Computed values

Formula	Symmetry	System	measured	Method	Remark	net magnetization [μ_B/atom]
Co2CuAl	I4/mmm, tetragonal	-	-	PBEsol+SOC	-	0.53
InFeB2O6	R-3, rhombohedral	uniaxial ε_[11-20] = +2%, ε⊥ = 0	-	TASK	not the ground state	0.50
FeRuPt4	Cmmm, orthorhombic	-	-	PBEsol	-	0.62
CrN (chromium mononitride)	I4/mmm, tetragonal	-	-	HSE03	-	0.00
GdYIr3Ga	R3m, rhombohedral	at p = 4 GPa	-	PBEsol+U	-	1.19
Ta6VCr2Co3	Immm, orthorhombic	-	-	PBEsol	-	0.19
ZrCoNiSi2	I-4m2, tetragonal	uniaxial ε_[001] = +2%, ε⊥ = 0	-	r2SCAN	-	0.26
AlVCl6	R-3	-	-	AM05	-	0.25
Cr3N2	R-3m, rhombohedral	-	-	PBEsol	doubtful	0.08
VSnO2	R-3m	-	-	HISS	-	0.50
Cu2TiSnO6	Pmm2, orthorhombic	-	-	PBEsol	not the ground state	0.20
BaMnAs	P4/nmm, tetragonal	-	-	LDA	-	0.61
CrPdFe3Ni	R3m, rhombohedral	-	-	AM05	-	1.61
KLa2RuO6	C2/m	-	-	TASK	not the ground state	0.30
FeNiP	P-62m, hexagonal	-	-	LDA	-	0.41
Ta5Fe	P4/mmm	+2.4% biaxial strain in the (100) plane	-	r2SCAN+rVV10	-	0.10
FeCo2Ga	Fm-3m, cubic	uniaxial strain ε = +0.75% along [111]	unstrained FeCo2Ga (Fm-3m): saturation moment per atom = 1.292 μB	PBEsol	-	1.25
V3Cr	P4/mmm	on the lattice of Ta3Cr	-	r2SCAN	doubtful	0.44
Cu2CrInO4	C2/m	-	-	TM	not the ground state	0.00
RuAlO4	P21/c	-	-	r2SCAN	-	0.46
Sr2K2NiO2S2	I4/mmm, tetragonal	-	-	r2SCAN+rVV10	-	0.21
La2Ni2O3N	Fmmm, orthorhombic	-	-	r2SCAN+rVV10	-	0.17
CdEr3N	Pm-3m, cubic	-	-	PBEsol	-	1.46
HfMn2S6	P-3m1, trigonal	-	-	r2SCAN+SOC	-	0.67
YVOSe2	C2/m, monoclinic	-	-	PBEsol	-	0.40
GdVO4 (gadolinium vanadate)	P2/c, monoclinic	using the GdTaO4 cell parameters	-	HSE06	-	1.17
Mn2RuGa3	P4/mmm, tetragonal	-	-	r2SCAN+rVV10	-	1.17
CaMn2Bi2	P2_1/m, monoclinic	-	-	PBEsol+SOC	not the ground state	1.35
MnAu5	P-62m	at 3 GPa	-	MS2	-	0.74
Re2CoZn	P4mm, tetragonal	-	-	PBEsol+SOC	-	0.22
NiPtCuAl	Pmmm, orthorhombic	using the AgPtCuAl cell parameters	-	HSE06	-	0.21
Heusler TiCo2Al	Fm-3m	-	saturation moment per atom = 0.177 μB (L2_1)	PBEsol	-	0.24